Calculated properties

GGA-PBEsol gives the lanthanum cobalt boride LaCo2B2 (#139) a volume of 13 Å³ per atom.

revTPSS gives lonsdaleite (C) a volume of 6 Å³ per atom. Experimentally, C (P63/mmc) has a volume of 5.66 Å³/atom (diffraction).

MACE-MPA-0 (machine-learned potential) gives the vanadium tantalum oxide VTaO4 (#119) a volume of 13 Å³ per atom.

SCAN predicts that 3C-SiC (+3% isotropic strain within the (110) plane) has a volume of 11 Å³ per atom. In experiments on unstrained SiC (F-43m), the volume is 10.35 Å³/atom (diffraction).

GGA-PBE gives IrCu (P4/mmm) a volume of 13 Å³ per atom.

r²SCAN gives the gallium aluminum arsenide Ga2AlAs3 (#119) (under uniaxial strain of +2.25% in the [100] direction) a volume of 23 Å³ per atom.

r²SCAN gives rocksalt TiC (-1.6% isotropic strain within the (001) plane) a volume of 10 Å³ per atom. In experiments on unstrained TiC (Fm-3m), the volume is 10.13 Å³/atom (diffraction).

LAK predicts that YCu (Pm-3m) has a volume of 22 Å³ per atom.

GGA-PBE gives NaCl-type NaH a volume of 14 Å³ per atom. As measured, NaH (Fm-3m) has a volume of 14.53 Å³/atom (diffraction).

GGA-PBEsol gives cubic ZrC a volume of 13 Å³ per atom. As measured, ZrC (Fm-3m) has a volume of 12.98 Å³/atom (298 K, diffraction).

MACE-MPA-0+D3(BJ) (machine-learned potential) predicts that antiperovskite K3AuO (-0.5% isotropic strain within the (001) plane) has a volume of 27 Å³ per atom. In experiments on unstrained K3AuO (Pm-3m), the volume is 28.78 Å³/atom (diffraction).

DFT-LDA predicts that CsCl-type PdCa (#221) has a volume of 20 Å³ per atom.

EAM (force field) predicts that hexagonal close-packed Re has a volume of 15 Å³ per atom. Experimentally, Re (P63/mmc) has a volume of 14.71 Å³/atom (diffraction).

PET-OMAD-S (machine-learned potential) predicts that Ti2VB6 (R-3m) has a volume of 8 Å³ per atom.

PET-OMat-S (machine-learned potential) gives the tin silicide SnSi3 (#115) (under uniaxial strain of -2.4% in the [100] direction) a volume of 24 Å³ per atom.

PET-OMat-S (machine-learned potential) gives the zirconium hafnium carbide ZrHfC2 (#123) a volume of 13 Å³ per atom.

GGA-PBEsol gives the lithium fluoride LiF (under 6 GPa) a volume of 7 Å³ per atom. Experimentally, LiF (Fm-3m) at ambient pressure has a volume of 8.17 Å³/atom (diffraction).

optB88-vdW gives TiAu2Al intermetallic (#225) a volume of 17 Å³ per atom.

EAM (force field) predicts that CaF2-type PtAl2 has a volume of 17 Å³ per atom. Measurements on it find a volume of 17.20 Å³/atom (diffraction).

EAM (force field) gives TiMo (P21/m) a volume of 17 Å³ per atom.

DFT-LDA predicts that the barium mercury oxide BaHgO2 (#166) (-1.5% isotropic strain within the (0001) plane) has a volume of 22 Å³ per atom. In experiments on unstrained BaHgO2 (P6322), the volume is 20.59 Å³/atom (diffraction).

GGA-PBEsol gives the gallium nitride GaN a volume of 11 Å³ per atom. As measured, it has a volume of 11.52 Å³/atom (diffraction).

PET-OMAD-S (machine-learned potential) gives rhombohedral Bi (under 4 GPa) a volume of 31 Å³ per atom. As measured, Bi (R-3m) at ambient pressure has a volume of 34.99 Å³/atom (4 K, diffraction).

GGA-PBEsol predicts that wurtzite BP (#186) (under 1.5 GPa) has a volume of 11 Å³ per atom. Experiment gives BP (F-43m) at ambient pressure a volume of 11.68 Å³/atom (diffraction).